Task: estimate the GGA-PBE result for Al2Ni9Ta in P4/mmm.
Answer: lattice parameter along the a axis 3.608 Å and c lattice constant 10.68 Å

Task: estimate the GGA-PBE result for Cu3Sn in P-6m2 (remark: doubtful: it includes the strain energy of another functional's geometry).
Answer: formation energy from the elements 0.3 eV atom⁻¹
Experiment gives Cu3Sn (ε) a formation enthalpy of -30 kJ/mol.

Task: estimate the HSE06@PBE result for Hf3S8Zr in I-42m.
Answer: theoretical bandgap 2.1 eV

Q: What does GGA-PBE give for Pb6SeS5 in C2/m (remark: doubtful)?
A: The hole effective mass (harmonic mean over directions) is 0.145 m₀.

Task: estimate the GGA-PBEsol result for Ga2O5Zn2 in P6_3/mmc.
Answer: theoretical bandgap 1.1 eV

Q: What does PBE+U give for CoMnBO4 in P21/c?
A: The formation energy from the elements is -2.1 eV atom⁻¹.

Task: estimate the PET-OMat-S (machine-learned potential) result for GaIn3N6Sc2 in Cm.
Answer: K_0 158 GPa

Task: estimate the GGA-PBE result for NdB6 in Pm-3m.
Answer: formation energy from the elements -0.5 eV atom⁻¹
In the lab, it shows a formation enthalpy of -327 kJ/mol (at 298 K).

Q: What does GGA-PBE give for a 2D slab of Hf2S2Se4Zr (-1% biaxial strain in its plane)?
A: The mean nearest-neighbour distance is 2.605 Å, the thickness excluding van der Waals radii is 3.277 Å, the minimum distance from Hf to its nearest neighbors is 2.534 Å and the d_max from Hf to its first coordination shell is 2.696 Å.

Q: What does GGA-PBE give for Si2GeSn in Cm?
A: The volume per atom is 25 Å³/atom.

Task: estimate the HSE06 hybrid DFT result for a 2D slab of Al2SSe (-1.5% biaxial strain in its plane) (remark: doubtful).
Answer: E_vac − E_VBM 6.6 eV

Task: estimate the MACE-MPA-0 (machine-learned potential) result for CHfNTi in Pm (+1.6% uniaxial strain along [001]).
Answer: volume per atom 11 Å³/atom